DFT results

MACE-MPA-0 (machine-learned potential) predicts that NbVSi2 (Pmmm) (remark: without LO-TO splitting) has a highest phonon wavenumber at q = 0 (without LO–TO splitting) of 390 cm⁻¹.

DFT (PBE) gives W2MoO9 (Cmmm) (remark: without LO-TO splitting) a highest phonon wavenumber at q = 0 (without LO–TO splitting) of 937 cm⁻¹.

revPBE gives Cr2Mo5 (Fmmm) a near-Fermi-level density of states (DOS, window half-width ≈ 0.2 eV) of 0.734 states/eV per atom.

HSE06@PBE gives CaCO3 (Ama2) a calculated VBM–CBM gap of 6.72 eV.

PET-MAD-S 1.6 (machine-learned potential) gives GaInTe2 (I222) ((001) in-plane biaxial strain of +2.4%) a volume per atom of 31.8 A^3/atom.

SevenNet-0 (machine-learned potential) predicts that Ca7La (P-6m2) (-1% biaxial strain in the (0001) plane) has a strain energy of 0.882 meV/atom and an average in-plane stress (tensile positive) of -0.341 GPa.

DFT (PBE) predicts that InGaAlAs3 (P3m1) (-3% biaxial strain in the (0001) plane) has an out-of-plane strain ε⊥ for the (0001) orientation of 1.426 %.

DFT-LDA gives SrMnSO2 (P4/mmm) a net magnetic moment μ of 0.00 μB/atom.

Experiment gives Al2Cu (I4/mcm) a volume of 14.96 Å³/atom (diffraction). r2SCAN+rVV10 gives Al2Cu (I4/mmm) a volume per atom of 14.1 A^3/atom.

DFT (PBEsol) predicts that AlInGa2O6 (R3) (remark: doubtful) has a harmonic mean of the directional hole effective masses of 1.587 m₀.

DFT (PBE) gives ZnCdSSe (Pmm2) ((010) in-plane biaxial strain of -1%) (remark: doubtful) a low-frequency dielectric constant of 10.6.

In experiments on SnAg3 (Pmmn), the Young's modulus is 75 GPa (nanoindentation). PET-OMAD-S (machine-learned potential) predicts that SnAg3 (Pm-3m) has a Hill-averaged shear modulus GH of 22.99 GPa, a Hill Young's modulus EH of 64.45 GPa, a second-order elastic constant C11 of 131.4 GPa, a second-order elastic constant C12 of 98.08 GPa, a second-order elastic constant C44 of 28.50 GPa and a ν (Hill average) of 0.402.

DFT-LDA predicts that Al2GaN3 (Immm) (+1.6% [100] uniaxial strain, lateral dimensions fixed) (remark: doubtful) has a harmonic mean of the directional hole effective masses of 0.689 m₀.

Experimentally, Ni4FePr (P6/mmm) has a saturation moment per atom of 0.875 μB. DFT (PBEsol) gives Ni4FePr (P-6m2) a net magnetic moment μ of 0.73 μB/atom.

PET-OMat-S (machine-learned potential) gives Ge3Si5 (Cm) (uniaxial strain ∥ [100]: -0.75%) a lowest optical-branch frequency at the BZ center (negative for an imaginary mode) of 78.00 cm⁻¹.

DFT (PBEsol) predicts that YLa3O6 (Cm) (biaxially strained by +2% in the (001) plane, cell otherwise fixed) has an avg. NN distance rNN of 2.345 Å, a minimum distance from Y to its nearest neighbors of 2.223 Å and a distance from yttrium to the furthest atom in its first coordination sphere of 2.827 Å.